DFT results

In (space group P6₃/mmc, no. 194), (0001) facet, 8.3 Å thick by PET-OMAD-S (machine-learned potential) → surface energy σ 0.36 J/m2; vs experiment: In (I4/mmm): mean surface energy = 0.674 J/m² (high temperature, near melting point)
ScGaO3 (space group C2/m), (100) surface, 6.3 Å film by DFT-PBE → theoretical direct band gap 3.699 eV
FeCl₂ (space group R-3m, no. 166), atomically thin sheet, 2 monolayers by rev-vdW-DF2 → average nearest-neighbor distance 2.449 Å, out-of-plane distance between the outermost atoms 8.725 Å, mean interlayer d-spacing 5.900 Å
Al₃GaO₆ (space group Pm, no. 6), neutral Ga interstitial, supercell of 30 atoms by DFT-PBEsol (remark: doubtful: the moment doesn't fit the electron count, so bands are partly filled on this k-mesh) → net spin magnetic moment per cell 0.864 μ_B, largest single-site spin moment (m_max) 0.202 μ_B
Cd3SSeTe (space group P3m1), Sb substituting for Te, under -1.5% of biaxial strain in the (0001) plane (on the ordered crystal's own axes), 1 in 4 by DFT-PBEsol (remark: doubtful: the moment doesn't fit the electron count, so bands are partly filled on this k-mesh) → theoretical gap between the highest occupied and lowest unoccupied levels 0.000 eV
SnSiGe2 (space group I-42d) by DFT-PBEsol → length of lattice vector a 5.831 Å, unit-cell edge length c 11.57 Å, ρ 4.929 g/cm^3, average nearest-neighbor distance 2.468 Å, minimum interatomic distance excluding H atoms 2.413 Å
wurtzite SiGe, (10-10) facet, slab thickness 6.8 Å, H-passivated by HSE06@PBE (remark: doubtful: the k-mesh, or the interpolation on it, may be too coarse) → ionisation energy 4.89 eV
Sn₂Si₇C (space group P1, no. 1), neutral missing Sn atom (site 2 of 2), vs. pure elements, 30 atoms/cell by PET-OMat-S (machine-learned potential) → E_form 1.20 eV
CoMoSi (space group F-43m, no. 216) by DFT (r2SCAN) → density of electronic states g(E) within roughly 0.2 eV on either side of the Fermi level 1.033 states/eV per atom, mean Fermi velocity ⟨vF⟩ 1.917 10⁵ m/s, spin polarization near the Fermi level 86.72 %, largest single-site spin moment (m_max) 0.505 μ_B
CdSb (space group Pbca, no. 61), (001) facet, 13.1 Å thick by DFT (r2SCAN) (remark: doubtful: it includes the strain energy of another functional's geometry) → surface energy σ 0.32 J/m2
B20 AlPt (space group P2₁3, no. 198), (001) facet, 4.9 Å thick by DFT (r2SCAN) → E_vac − EF 4.71 eV
NbNaCl₆ (space group P2₁/c, no. 14), atomically thin sheet, 1 layer thick by DFT (LDA) → electron affinity 5.59 eV
AlGa₅P₆ (space group P3m1, no. 156), neutral Ga-on-P antisite defect (site 2 of 6), vs. pure elements, 36 atoms/cell by SevenNet-0 (machine-learned potential) → E_form 1.45 eV
Mg₅SSe₃Te (space group Imm2, no. 44), (100) facet, 8.6 Å thick by DFT-PBE → surface energy σ 0.40 J/m2
Ba2LaTaO6 (space group R-3), neutral Ta interstitial, 30-atom cell by DFT-PBE → net spin magnetic moment per cell 1 μ_B, largest single-site spin moment (m_max) 0.172 μ_B
IrTaSi₂ (space group Pmn2₁, no. 31), (100) facet, 6.2 Å thick by DFT (LDA) → E_vac − EF 4.89 eV
SnInO₃Br (space group Pmmm, no. 47) by DFT-PBE → density of electronic states g(E) within roughly 0.4 eV on either side of the Fermi level 0.174 states/eV per atom
NiAs-type SnPt by MACE-MPA-0 (machine-learned potential) → E_f -0.59 eV atom⁻¹; vs experiment: formation enthalpy = -117.2 kJ/mol (298 K, direct calorimetry)
C54 TiSi₂ (space group Fddd, no. 70), (100) facet, 4.7 Å thick by DFT (LDA) → surface energy σ 2.32 J/m2
Cu2GaAlO4 (space group Pnnm), (001) surface, 7.3 Å film by SevenNet-0 (machine-learned potential) → surface energy σ 1.00 J/m2
GaZnNi₂ (space group P4/mmm, no. 123), (110) facet, 8.1 Å thick by DFT-PBEsol → surface energy σ 1.51 J/m2
3C-SiC, (110) facet, slab thickness 10.8 Å, H-passivated by DFT (r2SCAN) (remark: doubtful: it includes the strain energy of another functional's geometry) → surface energy γ relative to the bulk crystal and gas-phase H₂ -0.032 J/m2
fluorite MgF₂ by GW (G₀W₀@PBEsol) → theoretical energy gap 10.18 eV; vs experiment: MgF2 (P42/mnm): band gap = 12.4 eV (reflectance)
InAlN₂ (space group R3m, no. 160), C atom occupying a N lattice site (next to 3 Al and 1 In), doped with 25% carbon by LAK → theoretical maximum gap around the Fermi energy 0.806 eV, theoretical gap between the highest occupied and lowest unoccupied levels 0.000 eV; vs experiment: Al0.5In0.5N (alloy, wurtzite, P63mc): optical gap = 2.56 eV (film, sputtered on sapphire, degenerate n-type 10^20-10^21 cm-3, Burstein-Moss shifted)